First-principles data

GeSbTe3 (space group R3m) (-1.6% uniaxial strain along [1-100]) was studied in DFT-LDA, where its density of states within about 0.2 eV of the Fermi energy equals 0.518 states/eV per atom, its E_strained − E_unstrained equals 0.888 meV atom⁻¹ and its uniaxial stress σ (positive in tension) equals -0.627 GPa.
CsSnH2Br (space group Cm) was studied in DFT (PBEsol), where its reciprocal of the direction-averaged inverse hole effective mass equals 0.652 m_e.
ordered Pt2Ge0.5Si0.5 (space group P4/mmm) was studied in hybrid DFT (HSE06) (remark: without LO-TO splitting), where its ω_max(Γ) equals 390 cm-1.
ordered Sn0.0625Ge0.75Si0.1875 (space group P3m1) was studied in PET-MAD-S 1.6 (machine-learned potential), where its bulk modulus B equals 65 GPa.
Within DFT (r2SCAN), ordered Ba0.5Sr1.5Pd2Ag (space group C2) is found to have a density of states within about 0.4 eV of the Fermi energy of 0.353 states/eV per atom, a highest phonon frequency at q = 0 for the cell used in the calculation of 152.8 cm-1 and an enthalpy of mixing ΔH_mix from the Immm end members Sr2Pd2Ag and Ba2Pd2Ag of 3.461 meV atom⁻¹.
Within HSE06+BSE, LaNbO4 (space group I41/a) (remark: doubtful) is found to have a binding energy E_bind of the lowest momentum-direct exciton of 0.868 eV, a lowest optically allowed excitonic transition energy of 5.098 eV and an index of refraction at 589 nm (excitons included) of 2.170. As measured, LaNbO4 (C2/c) has a refractive index of 2.087 (at 589 nm, least principal value).
L12 FePt3 (space group Pm-3m) (+1.6% biaxial strain in the (001) plane) was studied in PET-OMat-S (machine-learned potential) (remark: not the ground state), where its lowest Γ-point phonon frequency excluding acoustic modes (imaginary reported as negative) equals 95.56 cm-1.
GaTaO4 (space group Pnc2) was studied in hybrid DFT (HSE06), where its E_f equals -2.51 eV/atom.
Within HSE03+SOC, BaLa (space group P-3m1) (cell parameters taken from BaSr) (remark: doubtful) is found to have an average Fermi velocity of 1.627 10⁵ m/s.
Within PET-OMAD-S (machine-learned potential), magnesite (MgCO3) (pressurized to 10 GPa) is found to have an isotropic shear modulus μ (Hill approximation) of 85.24 GPa, a Young's modulus (Voigt–Reuss–Hill average) of 216.8 GPa, an elastic constant C11 of 339.2 GPa, an elastic constant C12 of 104.2 GPa, an elastic constant C13 of 94.73 GPa and an elastic constant C33 of 202.4 GPa. As measured, MgCO3 (R-3c) at ambient pressure has a shear modulus of 69.9 GPa (Brillouin scattering), a C11 of 259 GPa (ultrasonic), a C12 of 75.6 GPa (ultrasonic) and a C33 of 153.7 GPa (Brillouin spectroscopy). As measured, MgCO3 (magnesite, R-3c) at ambient pressure has a Young's modulus of 169.7 GPa and a C13 of 58.8 GPa (298 K).
AlNbO4 (space group Cmmm) was studied in hybrid DFT (HSE06), where its calculated E_g^dir equals 3.054 eV, its reciprocal of the direction-averaged inverse hole effective mass equals 1.572 m_e, its isotropic shear modulus μ (Hill approximation) equals 130.6 GPa, its Young's modulus (Voigt–Reuss–Hill average) equals 329.9 GPa, its Poisson's ratio ν_H in the Hill approximation equals 0.263 and its isotropic aggregate V_P equals 9.041 km/s.
ordered In0.5Ga0.5SeI (space group Cm) (+1.5% biaxial strain in (010), no Poisson relaxation) was studied in r2SCAN+D3(BJ), where its E_strained − E_unstrained equals 1.376 meV atom⁻¹ and its average in-plane stress (σ_xx + σ_yy)/2 (tensile > 0) equals 0.406 GPa.
PbMgC2O6 (space group R-3) was studied in hybrid DFT (HSE06), where its calculated E_g^dir equals 5.908 eV.
Within BLYP, Ti4TaV3Mn2 (space group Amm2) (remark: doubtful: it includes the strain energy of another functional's geometry) is found to have an enthalpy of mixing ΔH_mix from the I4/mmm end members Ti2V2Mn and Ti2Ta2Mn of 25.67 meV atom⁻¹.
Within DFT (PBEsol), Rb3CO3F (space group P63/m) is found to have a volume of 18.4 Å³ per atom. In the lab, Rb3CO3F (R-3c) shows a volume of 18.92 Å³/atom (diffraction).
Within DFT (r2SCAN), Ni6SnPb (space group Cmmm) is found to have a density of states within about 0.4 eV of the Fermi energy of 0.927 states/eV per atom, a highest phonon frequency at q = 0 for the cell used in the calculation of 256.6 cm-1 and an enthalpy of mixing ΔH_mix from the I4/mmm end members Ni3Sn and Ni3Pb of 2.642 meV atom⁻¹.
PdNi2AgSn2 (space group Cmmm) (+0.8% (100) biaxial strain) was studied in DFT (r2SCAN), where its volume equals 17.9 Å³ per atom.
Within DFT (PBEsol), ScIn2AuO6 (space group P-1) is found to have a bulk modulus B of 167 GPa.
Li2TlAsO4 (space group I-42m) was studied in DFT-LDA (remark: doubtful: it includes the strain energy of another functional's geometry), where its E_f equals -1.79 eV/atom.
Within PET-OMat-S (machine-learned potential), MoAl (space group Pm-3m) is found to have an E_f of 0.09 eV/atom.
In2Al4P5Sb (space group P3m1) was studied in DFT (PBEsol), where its volume equals 23.4 Å³ per atom.
Within TM, Au3NbTe4 (space group P-43m) is found to have a volume of 29.3 Å³ per atom.
Within PBEsol+D3(BJ), ZnIn2SnP4 (space group I-42m) is found to have an electron effective mass m* of 0.07 m_e.
Ti3Pt (space group Pm-3n) was studied in rVV10 (remark: without LO-TO splitting), where its ω_max(Γ) equals 312 cm-1.
ordered Ba0.8Ca0.2Te (space group R-3m) was studied in PET-OMat-S (machine-learned potential), where its isotropic shear modulus μ (Hill approximation) equals 16.80 GPa, its Young's modulus (Voigt–Reuss–Hill average) equals 42.34 GPa, its elastic constant C11 equals 49.52 GPa, its elastic constant C12 equals 16.51 GPa, its elastic constant C13 equals 21.55 GPa and its elastic constant C33 equals 46.32 GPa.
Within AM05, MgMnPt2 (space group Pmmm) (+2.25% [110] uniaxial strain) is found to have a density of states within about 0.4 eV of the Fermi energy of 0.360 states/eV per atom and a highest spin moment of any atom of 3.826 Bohr magnetons.
In4BiSb3 (space group I4mm) was studied in DFT (PBEsol) (remark: doubtful: it relaxed to a cell whose proportions differ from the given one's by over 8%), where its volume equals 28.0 Å³ per atom.
SrSnNb2O8 (space group C2/m) was studied in DFT (r2SCAN) (remark: without LO-TO splitting), where its ω_max(Γ) equals 908 cm-1.
Within hybrid DFT (HSE06), VRu2Zn (space group P4/mmm) (at 4 GPa) is found to have a calculated electronic band gap of 0.00 eV.
Within DFT (r2SCAN), Ba3SrGe2Se8 (space group Pm) (remark: doubtful: the cell and its end members may not have kept one structure) is found to have an enthalpy of mixing ΔH_mix from the P21/m end members Ba2GeSe4 and Sr2GeSe4 of -2.478 meV atom⁻¹.
Within DFT (PBEsol), Pd2Cd3 (space group P-3m1) is found to have a lowest Γ-point phonon frequency excluding acoustic modes (imaginary reported as negative) of 84.36 cm-1.
Al5PBi2Sb2 (space group R3m) (-0.8% biaxial strain in the (0001) plane) was studied in DFT (r2SCAN), where its E_strained − E_unstrained equals 1.382 meV atom⁻¹ and its average in-plane stress (σ_xx + σ_yy)/2 (tensile > 0) equals -0.987 GPa.